| compound | space group | system | theory | remark | result | measured |
|---|---|---|---|---|---|---|
| paraelectric barium aluminum oxide | - | under uniaxial strain of +3% in the [0001] direction | PBEsol | - | volume 15 Å³/atom | unstrained BaAl2O4 (P6322): volume = 14.88 Å³/atom (diffraction) |
| MgHg3S2Te2 | R3m | +2% biaxial strain in the (0001) plane | vdW-DF2 | - | strain energy 4.664 meV atom⁻¹; average in-plane stress (tensile positive) 1.089 GPa | - |
| Ti3MoAl2C2 | P3m1 | - | HSE06 | - | formation energy from the elements -0.7 eV atom⁻¹ | - |
| Sc4AuIn3 | P4/mmm | - | PET-MAD-S 1.6 (machine-learned potential) | without LO-TO splitting | highest optical phonon frequency at Γ 240 cm-1 | - |
| tetragonal Ba₂FeO₂F₂ | I4/mmm, #139 | with the lattice vectors of Sr₂FeO₂F₂ | r2SCAN | - | mean nearest-neighbour (NN) spacing 2.279 Å; avg. NN distance at the Ba site (8 neighbors) 2.569 Å | - |
| orthorhombic NbTiMo₄ | Cmmm, #65 | - | HSE06 | - | density of electronic states g(E) within roughly 0.2 eV on either side of the Fermi level 0.468 states/eV per atom | - |
| cubic Ba₂TiMnO₆ | Fm-3m, #225 | - | WC | not the ground state | largest atomic spin magnetic moment 2.550 Bohr magnetons | - |
| tetragonal ScGaAlN₃ | I4mm, #107 | at p = 16 GPa | PET-OMAD-S (machine-learned potential) | - | volume 9 Å³/atom | - |